First-principles data

When Rh3Cu3Ni2 (space group R-3m) is calculated with SevenNet-l3i5 (machine-learned potential), the lowest optical phonon at the zone centre (negative if imaginary) is 46.64 cm⁻¹.
When AgF$_5$Li$_4$ (space group No. 12) is calculated with PBEsol, the lowest optical phonon at the zone centre (negative if imaginary) is 61.46 cm⁻¹.
We ran non-SCC DFTB (tight binding) on 2H-SiC (space group P63mc) (-0.75% biaxial strain in the (0001) plane) and found that its lowest optical phonon at the zone centre (negative if imaginary) is 275.9 cm⁻¹.
We ran PET-OMAD-S (machine-learned potential) on C$_2$LiNa (space group No. 5) and found that its lowest optical phonon at the zone centre (negative if imaginary) is 57.84 cm⁻¹.
When disodium oxide (Na$_2$O) (space group No. 224) is calculated with vdW-DF-C09, the lowest optical phonon at the zone centre (negative if imaginary) is -47.77 cm⁻¹.
We ran optB88-vdW on CaZnO2 (space group P-4m2) and found that its lowest optical phonon at the zone centre (negative if imaginary) is 185.5 cm⁻¹.
When MoO$_9$W$_2$ (space group No. 164) is calculated with PET-OMat-S (machine-learned potential), the lowest optical phonon at the zone centre (negative if imaginary) is -145.2 cm⁻¹.
We ran SevenNet-l3i5 (machine-learned potential) on Ag2AuCl3 (space group P-3m1) and found that its lowest optical phonon at the zone centre (negative if imaginary) is -97.65 cm⁻¹.
We ran PBEsol on β-silicon nitride (+1.6% biaxial strain parallel to (0001), zero out-of-plane strain) and found that its lowest optical phonon at the zone centre (negative if imaginary) is 182.9 cm⁻¹ and its mean electronic relative permittivity is 4.358. Measurements on unstrained Si3N4 (P63/m) find an electronic permittivity of 4.
When Ge$_5$Si (space group No. 156) (pressure: 0.5 GPa) is calculated with Tersoff (force field), the lowest optical phonon at the zone centre (negative if imaginary) is 93.97 cm⁻¹.
We ran PET-MAD-S 1.6+D3(BJ) (machine-learned potential) on monoclinic indium monoselenide (space group No. 12) and found that its lowest optical phonon at the zone centre (negative if imaginary) is 57.18 cm⁻¹.
We ran PET-OMAD-S (machine-learned potential) on Hf2NbMoSi4 (space group Pmmm) and found that its lowest optical phonon at the zone centre (negative if imaginary) is -100.2 cm⁻¹.
When LiInTe2 (space group P3m1) (+2.25% biaxial strain in the (0001) plane, other dimensions held) is calculated with PBEsol, the lowest optical phonon at the zone centre (negative if imaginary) is 31.50 cm⁻¹.
We ran PET-OMat-S (machine-learned potential) on cubic lithium bismuthide (under uniaxial strain of -2.25% in the [111] direction) and found that its lowest optical phonon at the zone centre (negative if imaginary) is 151.1 cm⁻¹.
When BaP$_4$Pd$_4$Sr (space group No. 12) is calculated with PET-OMAD-S (machine-learned potential), the lowest optical phonon at the zone centre (negative if imaginary) is 68.80 cm⁻¹.
We ran SevenNet-l3i5 (machine-learned potential) on AgBa$_2$Sb (space group No. 225) (+1.5% equibiaxial strain in (001)) and found that its lowest optical phonon at the zone centre (negative if imaginary) is 52.83 cm⁻¹.
When H$_3$Mg$_3$N (space group No. 221) is calculated with PBEsol, the lowest optical phonon at the zone centre (negative if imaginary) is 186.9 cm⁻¹, the mean electronic relative permittivity is 4.688, the long-wavelength refractive index (mean over directions) is 2.165 and the birefringence (extraordinary less ordinary index) is 0.000.
We ran LDA on rhombohedral perovskite LAO and found that its lowest optical phonon at the zone centre (negative if imaginary) is 27.45 cm⁻¹, its mean electronic relative permittivity is 4.741, its long-wavelength refractive index (mean over directions) is 2.177 and its birefringence (extraordinary less ordinary index) is -0.015. In experiments on it, the electronic permittivity is 4.51 (perovskite, single crystal, FTIR reflectivity with factorized TO-LO fit) and the refractive index is 2 (single crystal, at 611 nm).
We ran PBEsol on ScAlN2 (space group P4/mmm) (+1.6% biaxial strain in the (110) plane, other dimensions held) (remark: doubtful) and found that its lowest optical phonon at the zone centre (negative if imaginary) is 79.09 cm⁻¹.
We ran PET-OMat-S (machine-learned potential) on N$_2$VZr (space group No. 25) and found that its lowest optical phonon at the zone centre (negative if imaginary) is 222.2 cm⁻¹.
When InO$_3$Sc (space group No. 8) is calculated with PBEsol, the lowest optical phonon at the zone centre (negative if imaginary) is 62.43 cm⁻¹.
We ran SevenNet-0 (machine-learned potential) on O$_6$Pb$_2$RuTi (space group No. 225) and found that its lowest optical phonon at the zone centre (negative if imaginary) is -127.2 cm⁻¹.
We ran SevenNet-l3i5 (machine-learned potential) on O$_6$Pb$_2$ScTa (space group No. 38) and found that its lowest optical phonon at the zone centre (negative if imaginary) is 41.54 cm⁻¹.
When rutile (titania) (-3% biaxial strain parallel to (001), zero out-of-plane strain) is calculated with PBEsol, the lowest optical phonon at the zone centre (negative if imaginary) is 58.21 cm⁻¹, the mean electronic relative permittivity is 7.955 and the long-wavelength refractive index (mean over directions) is 2.821. Experiment gives unstrained TiO2 (rutile, P42/mnm) an electronic permittivity of 7.37 (weighted mean over directions) and a refractive index of 2.9 (larger of the two principal indices).